Simulation summary

formula, space group, system, method, remark, calculated energy band gap [eV], experiment
ordered CsIn0.5Al0.5Cl3, "Fm-3m, no. 225", -, HSE06@PBE, -, 3.48, -
CdZn2S2Se, "I-4m2, no. 119", +1% strain applied along the [100] axis, HSE06, -, 2.47, -
ordered Si0.25Ge0.75S2, "C2, no. 5", -, PBE, -, 1.58, -
hexagonal ZnS, -, "+2% biaxial strain parallel to (10-10), zero out-of-plane strain", HSE06@PBE, -, 2.94, "unstrained ZnS (2H, P63mc): band gap 3.91 eV (2 K, gap at Gamma)"
Au5HCl4, "I4/mmm, no. 139", external pressure of 4.5 GPa, r²SCAN+D4, -, 0.38, -
LaLuSc2O6, "P-3m1, no. 164", -, PBE, -, 3.13, -
RuNiAl2, "P4mm, no. 99", -, TPSS, -, 0.00, -
Ca3Ag3PSb2, P-6, on the lattice of Ca3Ag3PAs2, HSE06, -, 0.18, -
MgGe2Sn3O6, P4mm, -, vdW-DF-cx, -, 1.30, -
SrPbAsI, Pmm2, at 1 GPa, PBE, doubtful: the gap is so narrow that the bands may be crossed or inverted, 0.14, -
Mn2FePtNi4, Pmm2, -1.5% biaxial strain in the (010) plane, r2SCAN, -, 0.00, -
Sr6GaN5, "P63/mcm, no. 193", "+3% biaxial strain parallel to (0001), zero out-of-plane strain", PBEsol, -, 0.34, -
PtSe2, -, "sheet, +1% biaxial strain in its plane", r2SCAN, -, 1.49, -
ordered Mg0.25Cd0.25Zn0.5S, "Amm2, no. 38", "(010) biaxial strain, ε = +2.4%", r2SCAN, -, 2.24, -
ordered In0.5Ga0.5S0.5Se0.5, "P3m1, no. 156", -, HSE06@PBE, -, 1.39, -
AgBiO2, "R-3m, no. 166", -, PBEsol, -, 0.79, -
Cd3S2Se, "P2/m, no. 10", "(001) biaxial strain, ε = -2.4%", PBE, -, 0.00, -
Cu2CoSnS4, Fmm2, +3% uniaxial strain along [010], PBE0, -, 1.68, -
YbGeP2, P3m1, -, RPBE, -, 0.00, -
Pb2SnTiO6, "Fm-3m, no. 225", "(001) biaxial strain, ε = -1.5%", r²SCAN0, -, 5.23, -
Cd2ZnS2Se, P3m1, -, GW (G0W0@PBE), -, 1.19, -
FeSi-type RuSi, "P213, no. 198", -, PBE, -, 0.23, band gap 0.31 eV (activated resistivity)
3C-SiC, "F-43m, no. 216", +1.2% strain applied along the [001] axis, HSE06@PBE, -, 2.17, "unstrained SiC (3C, F-43m): band gap 2.23 eV (298 K, indirect)"
L10 TiRh, -, "(001) biaxial strain, ε = +2.4%", PBE, -, 0.00, "unstrained TiRh (phase not stated): band gap 0 eV (a metal, no gap)"
quartz-type GaAsO4, -, "(11-20) biaxial strain, ε = +1.5%", PBE0@PBE, -, 5.64, -
ordered Zr0.5Ti0.5Si, "Pmmm, no. 47", external pressure of 4 GPa, LDA (VWN), -, 0.00, -
TiPb2S6, "P-3m1, no. 164", "(0001) biaxial strain, ε = -0.75%", LDA, -, 0.00, -
BaHfAg2Sb4, "P4mm, no. 99", -, PW91, -, 0.00, -
B2 LiMg, -, external pressure of 3 GPa, r2SCAN, -, 0.00, -
ZrMoS4, P2/m, at 2 GPa, optB88-vdW, -, 0.00, -
WS2, "P63/mmc, no. 194", "-3% biaxial strain parallel to (0001), zero out-of-plane strain", PBE, -, 0.87, "unstrained WS2 (layer-type, P63/mmc): band gap 1.35 eV"
W5Ge3, "P63/mcm, no. 193", "(0001) biaxial strain, ε = +1.5%", r2SCAN, -, 0.00, -